crystal; symmetry; system; theory; remark; result; measured
AsGa2P; Pmn21; (001) biaxial strain, ε∥ = +2%, ε⊥ = 0; MACE-MPA-0 (machine-learned potential); without LO-TO splitting; highest phonon wavenumber at q = 0 (without LO–TO splitting) 327 1/cm; -
O9Pb3SnZr2; P4/mmm; pressure: 4 GPa; PET-MAD-S 1.6 (machine-learned potential); -; mean atomic volume 14 Å³ per atom; -
MnPdNiIn; F-43m; -; PET-OMat-S (machine-learned potential); -; "elastic modulus C11 116.3 GPa; elastic modulus C12 127.0 GPa; elastic modulus C44 63.31 GPa"; -
pyrochlore cadmium pyroantimonate; -; (001) biaxial strain, ε∥ = -3%, ε⊥ = 0; PBE; doubtful; total energy per atom referenced to zero strain 29.05 meV/atom; -
Hg2Se4Sn; I-4; -; MACE-MPA-0+D3(BJ) (machine-learned potential); -; mean atomic volume 28 Å³ per atom; volume 27.55 Å³/atom (diffraction)
MoRu2Si2Ti; Pmc21; -; SevenNet-0 (machine-learned potential); without LO-TO splitting; highest phonon wavenumber at q = 0 (without LO–TO splitting) 365 1/cm; -
As2Cd4S; P3m1; -; PBEsol; -; "calculated density 5.259 g/cm³; average nearest-neighbour interatomic distance 2.514 Å; a 4.447 Å; c-axis length 11.65 Å; Cd-site bond distance averaged over the first neighbor shell 2.657 Å"; -
Lu2O7Pb2; Fd-3m; -; PBE; -; mean atomic volume 14 Å³ per atom; -
rock-salt indium(III) phosphide; Fm-3m; -; r2SCAN; -; "N(E) within ~0.2 eV of EF 0.510 states/eV per atom; mean Fermi speed 6.998 10⁵ m/s"; -
tetragonal hafnium dioxide; -; uniaxial [001] strain of +1%; PBE0@PBE; -; computed energy gap 7.2 eV; unstrained HfO2 (amorphous): band gap 5.7 eV (electron energy loss spectroscopy)
C5Si4Sn; Imm2; (001) plane strained biaxially by -1%; mBJ; -; electron effective mass m* 0.33 m0; -
Al3N8Sc5; Pm; -; PBE; -; mean atomic volume 10 Å³ per atom; -
AlB2N3; C2/m; pressure: 1 GPa; LDA; -; computed direct gap Eg,dir 2.970 eV; -
spinel Co2S4Zn; -; (110) plane strained biaxially by -1.2%; PBEsol; doubtful; electron effective mass m* 0.58 m0; -
BMgNi3; Pm-3m; -; revPBE; -; heat of formation -0.3 eV atom⁻¹; -
Bi2Pt3Se2; I213; -; PBE; -; mean atomic volume 23 Å³ per atom; -
Sn3Ge3N8; P-6; -; PBEsol; doubtful; harmonic average of the effective mass of holes over crystal directions 1.718 m0; -
Fe12Ho2P7; P-6; -; PBE; -; heat of formation -0.7 eV atom⁻¹; -
Hf3O8Ti; Pm-3m; -; PBE; -; harmonic average of the effective mass of holes over crystal directions 0.670 m0; -
Co2Ag3Cu; P2/m; at 4.5 GPa; EAM (force field); -; mean atomic volume 14 Å³ per atom; -
C2HfTa; R-3m; -; PBE; -; "N(E) within ~0.2 eV of EF 0.284 states/eV per atom; mean Fermi speed 7.320 10⁵ m/s"; -
vacancy-ordered double perovskite cesium hexachlorostannate(IV); -; -; PET-MAD-S 1.6 (machine-learned potential); -; mean atomic volume 32 Å³ per atom; volume 30.97 Å³/atom (diffraction)
copper gallium telluride; I41/amd; -; PBEsol; -; "N(E) within ~0.2 eV of EF 0.519 states/eV per atom; Hill shear modulus 32.86 GPa; modulus of elasticity (Hill average) 85.30 GPa; energy relative to the I-42d phase 152.0 meV/atom; isotropic Poisson ratio (VRH) 0.298; polycrystalline longitudinal sound velocity 3.935 km/s"; "CuGaTe2 (I-42d): longitudinal speed of sound 3.98 km/s (roughly, by ultrasonic pulses); CuGaTe2 (chalcopyrite, I-42d): Young's modulus 60.4 GPa (ultrasound)"
LuNi4Sn; F-43m; +1.5% biaxial strain in the (001) plane; r2SCAN; -; N(E) within ~0.2 eV of EF 0.844 states/eV per atom; -
CaGe2Ni2; I4/mmm; -; MACE-MPA-0 (machine-learned potential); -; heat of formation -0.5 eV atom⁻¹; -
BiTaO4; I41/a; -; PBEsol; -; mean atomic volume 13 Å³ per atom; BiTaO4 (Pnna): volume 13.72 Å³/atom (diffraction)
AlN5Sc2Y2; R-3m; -; MACE-MPA-0+D3(BJ) (machine-learned potential); -; "Hill shear modulus 130.0 GPa; modulus of elasticity (Hill average) 317.2 GPa; elastic modulus C11 355.7 GPa; elastic modulus C12 111.0 GPa; elastic modulus C13 88.10 GPa; elastic modulus C33 416.7 GPa"; -
MoSTe3W; Pmc21; (001) biaxial strain, ε∥ = +3%, ε⊥ = 0; vdW-DF-cx; -; computed energy gap 0.4 eV; -
AlCu2GaO4; P-3m1; -; vdW-DF-cx; -; computed direct gap Eg,dir 2.025 eV; -
Ge3Pb; Cm; -; MACE-MPA-0 (machine-learned potential); without LO-TO splitting; highest phonon wavenumber at q = 0 (without LO–TO splitting) 252 1/cm; -
AlGaIn2Se6; P-6m2; -; PBE; -; "calculated density 5.220 g/cm³; average nearest-neighbour interatomic distance 2.606 Å; a 4.235 Å; c-axis length 16.39 Å; Se-site bond distance averaged over the first neighbor shell 2.643 Å"; -
Ga2Hf6Mo; P-62m; -; PET-OMat-S (machine-learned potential); -; bulk modulus B0 111 GPa; -